crystal  symmetry  case  experiment  theory  remark  result
Mo2As2O  R-3m  (0001) surface, 18.9 Å film  -  PBEsol  -  electron work function 4.79 eV
hcp Li(0001) surface  P63/mmc  7.6 Å thick  -  PBEsol  doubtful: it includes the strain energy of another functional's geometry  specific surface energy 0.55 J m-2
AlIn2P2Sb  P3m1  Se incorporated on the P sublattice (SeP) (next to 1 Al and 3 In), 1/8 substitution  -  MACE-MPA-0 (machine-learned potential)  -  energy of substitution -0.23 eV
ScTaMnCo intermetallic  P4mm  (110)-oriented surface, 10.8 Å thick  -  PBEsol  doubtful  electron work function 4.23 eV
TiBrCl  P4/nmm  neutral Cl vacancy, 24-atom cell, from the pure elements  -  PBEsol  doubtful: it includes the strain energy of another functional's geometry  energy of formation 3.48 eV
bcc V  -  -  volume = 13.85 Å³/atom (diffraction)  r2SCAN  -  mean atomic volume 13.3 Å3/atom
tungsten tin oxide (WSnO4)  Cmmm  (100)-oriented surface, 3.4 Å thick  -  RPBE  doubtful  electron work function 6.75 eV
zirconium titanium niobium nitride (ZrTiNbN3)  Imm2  -  -  PET-OMAD-S (machine-learned potential)  without LO-TO splitting  maximum zone-center phonon frequency (no LO-TO splitting) 583 cm-1
gallium aluminum nitride (GaAl2N3)  Cmc21  (100)-oriented surface, 4.7 Å thick  GaAl2N3 (alloy, P63mc): band gap = 4.87 eV (film, optical transmittance and reflectance)  PBEsol  -  calculated energy gap 1.82 eV
tantalum tin selenide (TaSnSe4)  P-3m1  neutral antisite Sn on the Se sublattice (SnSe) (next to 3 Ta), supercell size: 24 atoms, reference: pure elements  -  PET-OMAD-S (machine-learned potential)  doubtful: it includes the strain energy of another functional's geometry  energy of formation 2.02 eV
zinc-blende ZnS  F-43m  Cu incorporated on the Zn sublattice (CuZn), doped with 25% copper  -  revPBE+D3  -  calculated ε(lowest unoccupied) − ε(highest occupied) 0.000 eV
indium gallium arsenide (InGaAs2)  P1  neutral antisite In on the Ga sublattice (InGa) (site 1 of 3), supercell size: 24 atoms, reference: pure elements  -  MACE-MPA-0 (machine-learned potential)  -  energy of formation 0.22 eV
As2S3  Pnma  -  -  GLLB-SC  doubtful  reciprocal of the direction-averaged inverse hole effective mass 0.917 m_e
Nb4AsP3  C2  -  -  SevenNet-l3i5 (machine-learned potential)  -  G_VRH 96.67 GPa; aggregate Young's modulus Y (VRH) 247.5 GPa; Γ-point frequency of the computational cell's topmost phonon branch 366.4 cm-1; enthalpy of mixing ΔH_mix from the I41md end members NbP and NbAs -1.451 meV atom⁻¹
Ni6GeSi  P4/mmm  neutral Ni-on-Ge antisite, 32-atom cell  -  PBEsol  doubtful  N(E) within ~0.4 eV of EF 0.785 states/eV per atom; spin polarization around the Fermi energy -22.82 %
Al2PAs  P3m1  Se incorporated on the P sublattice (SeP) (site 3 of 3), 1/12 substitution  -  r2SCAN  -  cell parameter a 3.951 Å; lattice parameter c 19.29 Å; average bond length at the dopant site (4 nearest neighbors) 2.542 Å; relative change in volume per atom 0.228 %
zinc-blende HgTe(110) surface  -  11.5 Å thick  HgTe (F-43m): ionisation energy = 5.5 eV (photoelectric threshold)  r2SCAN  -  valence band maximum below the vacuum level 5.05 eV
rutile CrO2  P42/mnm  neutral Cr vacancy (VCr), supercell size: 24 atoms, chemical potential limit: Cr-rich  -  r2SCAN  -  energy of formation 9.19 eV
molybdenum carbide (MoC)  -  slab model of the (11-20) surface, thickness of about 7 Å, with substitution of the outermost C by Ge  -  PBE  -  average nearest-neighbor distance ⟨dNN⟩ 2.270 Å; distance between the outermost atomic planes 7.363 Å; nearest-neighbour separation between a substitutional atom and the host film 2.720 Å
lanthanum aluminum gallium oxide (La3AlGa2O9)  P-3m1  -  -  SevenNet-l3i5 (machine-learned potential)  -  E_form -2.85 eV per atom
gallium aluminum antimonide (Ga4AlSb5)  Imm2  (100)-oriented surface, 4.4 Å thick  -  r2SCAN  -  average nearest-neighbor distance ⟨dNN⟩ 2.607 Å; z_max − z_min of the slab's atomic positions 2.744 Å; min. internuclear distance 2.602 Å
MgMn intermetallic  Pm-3m  Zn incorporated on the Mn sublattice (ZnMn), 1/16 substitution  -  r2SCAN  -  cell parameter a 3.285 Å; average bond length at the dopant site (8 nearest neighbors) 2.798 Å; relative change in volume per atom 0.240 %
yttrium aluminum nitride (YAlN2)  P3m1  C incorporated on the N sublattice (CN) (site 6 of 6), doped with 16.7% carbon  -  HSE06  doubtful: the step to a band edge, which was taken from another method's bands, may not hold here  calculated ε(lowest unoccupied) − ε(highest occupied) 0.000 eV
hafnium zirconium carbide (HfZrC)  Pmn21  (100)-oriented surface, 10.0 Å thick  -  r2SCAN  -  electron work function 3.07 eV